crystal	symmetry	system	theory	remark	result	experiment
Ra2CuInO4	P4/mmm	Ti substituting for In, 1 in 4	DFT-PBEsol	-	calculated maximum bandgap in the neighbourhood of the Fermi energy 1.368 eV; calculated energy gap between occupied and unoccupied states 0.000 eV	-
trigonal CaMn2Bi2	P-3m1	neutral V_Mn defect, 30-atom supercell	DFT-r2SCAN	-	calculated maximum bandgap in the neighbourhood of the Fermi energy 0.338 eV; calculated energy gap between occupied and unoccupied states 0.000 eV	-
triclinic In6GaP7	P1	neutral Ga_In defect (site 3 of 3), 28-atom supercell	DFT-PBEsol	-	calculated maximum bandgap in the neighbourhood of the Fermi energy 0.655 eV; calculated energy gap between occupied and unoccupied states 0.655 eV	-
trigonal MgPb2S3	P-3m1	Se_S defect (next to 3 Mg and 3 Pb), site fraction 1/12	DFT-HSE06	-	calculated maximum bandgap in the neighbourhood of the Fermi energy 0.951 eV; calculated energy gap between occupied and unoccupied states 0.951 eV	-
K2PbSSe	P-1	-	DFT-HSE06	-	calculated maximum bandgap in the neighbourhood of the Fermi energy 1.745 eV; calculated energy gap between occupied and unoccupied states 1.745 eV	-
monoclinic ordered Ga0.375Al0.625P0.125As0.875	Pm	neutral V_As defect (site 7 of 7), 32-atom supercell	PBEsol+D3(BJ)	doubtful: the moment doesn't fit the electron count, so bands are partly filled on this k-mesh	calculated maximum bandgap in the neighbourhood of the Fermi energy 0.398 eV; calculated energy gap between occupied and unoccupied states 0.000 eV	-
trigonal BaOsCoO6	P312	neutral Os_i defect, 27-atom supercell	DFT-HSE06	-	calculated maximum bandgap in the neighbourhood of the Fermi energy 0.474 eV; calculated energy gap between occupied and unoccupied states 0.474 eV; M_tot per cell 1 μB; largest local spin magnetic moment μ_spin 1.555 μB	-
tetradymite-type Bi2Se2Te	-	Sc_Bi defect, site fraction 1/14	r²SCAN+rVV10	-	calculated maximum bandgap in the neighbourhood of the Fermi energy 1.234 eV; calculated energy gap between occupied and unoccupied states 1.234 eV	undoped Bi2Se2Te (alloy, R-3m): band gap = 0.25 eV (ARPES at 10-80 K)
rhombohedral GeAs2Te4	R-3m	-	OFR2	-	calculated maximum bandgap in the neighbourhood of the Fermi energy 0.247 eV; calculated energy gap between occupied and unoccupied states 0.247 eV	-
rhombohedral Be2Zn3Se5	R3m	neutral V_Se defect (site 4 of 5), 40-atom supercell	mTASK	-	calculated maximum bandgap in the neighbourhood of the Fermi energy 2.688 eV; calculated energy gap between occupied and unoccupied states 2.688 eV	-
pyrite-type zinc peroxide	-	-	BLYP	-	calculated maximum bandgap in the neighbourhood of the Fermi energy 2.446 eV; calculated energy gap between occupied and unoccupied states 2.446 eV	ZnO2 (Pa-3): band gap = 4.6 eV (nanostructure, optical absorption)
InGa3Te4	P63mc	-	HSE06+D3(BJ)	-	calculated maximum bandgap in the neighbourhood of the Fermi energy 0.941 eV; calculated energy gap between occupied and unoccupied states 0.941 eV	-
monoclinic In2GaBP4	Pm	neutral Li_i defect, 32-atom supercell	DFT-HSE06	-	calculated maximum bandgap in the neighbourhood of the Fermi energy 0.264 eV; calculated energy gap between occupied and unoccupied states 0.264 eV; largest local spin magnetic moment μ_spin 0.265 μB	-
ilmenite-type MgGeO3	R-3	-	mBJ	-	calculated maximum bandgap in the neighbourhood of the Fermi energy 6.111 eV; calculated energy gap between occupied and unoccupied states 6.111 eV	MgGeO3 (Pbca): optical gap = 5.68 eV (polycrystal, 295 K, diffuse reflectance)
β-NaFeO2-type magnesium silicon nitride	-	Ni_Si defect, site fraction 1/8	DFT-HSE06	-	calculated maximum bandgap in the neighbourhood of the Fermi energy 2.510 eV; calculated energy gap between occupied and unoccupied states 1.182 eV; M_tot per cell 2 μB; largest local spin magnetic moment μ_spin 1.416 μB	undoped MgSiN2 (wurtzite-type superstructure, orthorhombic, Pna21): band gap = 5.6 eV (powder, X-ray absorption and emission spectroscopy)
monoclinic Cd4HgZnTe6	Cm	-	HSEsol	-	calculated maximum bandgap in the neighbourhood of the Fermi energy 1.156 eV; calculated energy gap between occupied and unoccupied states 1.156 eV	-
triclinic Cs3Ca3SeI8	P1	short dopant–dopant distance	r²SCANh	-	calculated maximum bandgap in the neighbourhood of the Fermi energy 2.925 eV; calculated energy gap between occupied and unoccupied states 2.925 eV	-
PbN3Br	Pnma	-	DFT-PBEsol	-	calculated maximum bandgap in the neighbourhood of the Fermi energy 2.490 eV; calculated energy gap between occupied and unoccupied states 2.490 eV	-
tetragonal Sr2ZnTe2F2	P-4m2	Cl_F defect (site 2 of 2), site fraction 1/8	DFT-HSE06	-	calculated maximum bandgap in the neighbourhood of the Fermi energy 2.607 eV; calculated energy gap between occupied and unoccupied states 2.607 eV	-
rhombohedral Mg2AlBiO6	R3	-	DFT-HSE06	-	calculated maximum bandgap in the neighbourhood of the Fermi energy 3.611 eV; calculated energy gap between occupied and unoccupied states 3.052 eV	-
monoclinic LaAlTa2O8	Cm	neutral V_O defect (site 4 of 8), 48-atom supercell	DFT-HSE06	-	calculated maximum bandgap in the neighbourhood of the Fermi energy 3.148 eV; calculated energy gap between occupied and unoccupied states 1.271 eV; M_tot per cell 2 μB; largest local spin magnetic moment μ_spin 0.517 μB	-
CuInTe2	I-42d	-	DD-PBE0	-	calculated maximum bandgap in the neighbourhood of the Fermi energy 0.543 eV; calculated energy gap between occupied and unoccupied states 0.543 eV	band gap = 0.95 eV (chalcopyrite, 298 K)
Cd5Zn2Se3Te4	P1	-	DFT-PBEsol	-	calculated maximum bandgap in the neighbourhood of the Fermi energy 0.519 eV; calculated energy gap between occupied and unoccupied states 0.519 eV	-
yavapaiite-type BaZrP2O8	-	neutral O_i defect, 36-atom supercell	DFT-HSE06	-	calculated maximum bandgap in the neighbourhood of the Fermi energy 5.132 eV; calculated energy gap between occupied and unoccupied states 5.132 eV	-
beta-beryllium oxide	-	Pt_Be defect, with 12.5% platinum	WC	-	calculated maximum bandgap in the neighbourhood of the Fermi energy 1.730 eV; calculated energy gap between occupied and unoccupied states 0.064 eV	undoped BeO (adamantine): band gap = 10.5 eV (300 K)
Ni3Zn2O8	C2/m	S substituting for O (next to 3 Ni), 6.25% S	DFT-r2SCAN	-	calculated maximum bandgap in the neighbourhood of the Fermi energy 0.301 eV; calculated energy gap between occupied and unoccupied states 0.000 eV	-
SrSc2TiO6	Pmn21	Na substituting for Sr, 1 in 4	HSEsol	-	calculated maximum bandgap in the neighbourhood of the Fermi energy 3.095 eV; calculated energy gap between occupied and unoccupied states 1.729 eV; M_tot per cell 1 μB; largest local spin magnetic moment μ_spin 0.724 μB	-
monoclinic Sr6SeTe5	C2/m	-	GW (G₀W₀@r²SCAN)	-	calculated maximum bandgap in the neighbourhood of the Fermi energy 2.987 eV; calculated energy gap between occupied and unoccupied states 2.987 eV	-
orthorhombic Al2O3 (alumina)	Pbcn	substitutional vanadium on the aluminum site, with 6.25% vanadium	DFT-HSE06	-	calculated maximum bandgap in the neighbourhood of the Fermi energy 3.420 eV; calculated energy gap between occupied and unoccupied states 3.420 eV; M_tot per cell 2 μB	undoped Al2O3 (phase not stated): band gap = 8.7 eV (approximate value)
In4GaAl3N8	Cm	neutral Ga-on-Al antisite (site 1 of 3), 32-atom cell	HISS	-	calculated maximum bandgap in the neighbourhood of the Fermi energy 2.653 eV; calculated energy gap between occupied and unoccupied states 2.653 eV	-
Y2InAlN4	Pm	-	DFT-HSE06	-	calculated maximum bandgap in the neighbourhood of the Fermi energy 2.006 eV; calculated energy gap between occupied and unoccupied states 2.006 eV	-
monoclinic ordered In0.125Al0.875N	Pm	-	RS-DDH	-	calculated maximum bandgap in the neighbourhood of the Fermi energy 4.464 eV; calculated energy gap between occupied and unoccupied states 4.464 eV	-